According to r2SCAN meta-GGA, Cu2SiS3 in Cmc21 (-1% uniaxial strain along [100]) has a longest Si–X distance (X = first-shell neighbor) of 2.248 Å and a mean strain normal to the load axis of 0.284 %.
At the HSE06 hybrid DFT level, RbNa2F3 in Immm shows a computed lowest direct bandgap of 7.733 eV.
According to TPSSh, HfSi2O6 in Cm has a computed lowest direct bandgap of 3.887 eV.
At the HSE06 hybrid DFT level, tetragonal Li7O2Cl3 in I4/mmm shows a computed lowest direct bandgap of 6.866 eV.
At the PET-OMAD-S (machine-learned potential) level, rhombohedral ordered In0.8Ga0.2As0.6Sb0.4 in R3m (+1.5% (11-20) biaxial strain) shows a volume per atom of 30.2 Å3/atom.
According to HSE06 hybrid DFT, tetragonal Zn4SnSe5 in I4/mmm has a near-Fermi-level density of states (DOS, window half-width ≈ 0.2 eV) of 0.168 states/eV per atom.
In the lab, NbAs (I41md) shows a highest zone-centre phonon of 268 cm⁻¹ (at room temperature, by Raman spectroscopy, on a single crystal). According to CHGNet 0.3.0 (machine-learned potential), tetragonal NbAs in I4_1md (+1% (110) biaxial strain) (remark: without LO-TO splitting) has a top zone-centre optical mode of 172 cm^-1.
In experiments on LuSF (R-3m), the volume is 18.72 Å³/atom (diffraction). At the DFT (PBEsol) level, LuSF in P4/nmm shows a volume per atom of 15.0 Å3/atom.
According to r2SCAN meta-GGA, tetragonal MgPd2Ag in P4/mmm has a volumetric mass density of 9.068 g/cc, a mean distance to the closest neighbouring atom of 2.712 Å, a length of lattice vector a of 3.098 Å, a c-axis length of 6.582 Å and a ⟨dNN⟩ (Ag site, 12-fold coordination) of 2.900 Å.
According to HSE06 hybrid DFT, YWN3 in R3c (at 2.5 GPa) has a computed lowest direct bandgap of 2.574 eV.
At the DFT (PBEsol) level, orthorhombic LiTlCl2 in Cmcm shows a mh* (harmonic average over directions) of 1.024 m₀.
According to HSE06 hybrid DFT, orthorhombic Rh2PtCuAl4 in C222 has a bulk modulus B of 184 GPa.
At the HSE06 hybrid DFT level, CoSn2 in Fm-3m (+0.5% biaxial strain in the (001) plane) (remark: without LO-TO splitting) shows a top zone-centre optical mode of 192 cm^-1.
At the DFT-LDA level, hexagonal Ca3SeC3 in P-6m2 shows a volume per atom of 17.9 Å3/atom.
According to r2SCAN-L, Mg2GeO4 in P-3m1 has a formation energy from the elements of -2.42 eV per atom.
At the PET-OMat-S (machine-learned potential) level, rhombohedral HgGa4P4Te in R3m (-2.4% (0001) biaxial strain) shows a volume per atom of 22.5 Å3/atom.
At the WC level, TiNbVW in F-43m shows a near-Fermi-level density of states (DOS, window half-width ≈ 0.2 eV) of 1.688 states/eV per atom and an average Fermi velocity of 3.802 10⁵ m/s.
According to DFT (PBEsol), tetragonal Nb2Pd in I4/mcm (-1.6% (001) biaxial strain) (remark: without LO-TO splitting) has a top zone-centre optical mode of 296 cm^-1.
In the lab, unstrained Sb2Se2Te (R3m) shows a volume of 28.79 Å³/atom (diffraction). According to rev-vdW-DF2, rhombohedral Sb2Se2Te in R-3m (-3% [0001] uniaxial strain) has a volume per atom of 28.5 Å3/atom.
At the r2SCAN+rVV10 level, monoclinic BaMnSO in P2_1/m shows a magnetic moment of 0.00 Bohr magnetons per atom.
According to HSE06 hybrid DFT, tetragonal MoCo6Ga in P4/mmm has a volume per atom of 10.8 Å3/atom.
At the PET-MAD-S 1.6 (machine-learned potential) level, rhombohedral FrRb2Ag3P2 in R-3m shows a bulk modulus B of 24 GPa.
According to SCAN+rVV10, monoclinic La2TeSeS in P2/m has an electron effective mass of 0.59 m₀.
At the DFT (PBEsol) level, orthorhombic LaAuZn2Si in Imm2 shows a formation energy from the elements of -0.58 eV per atom.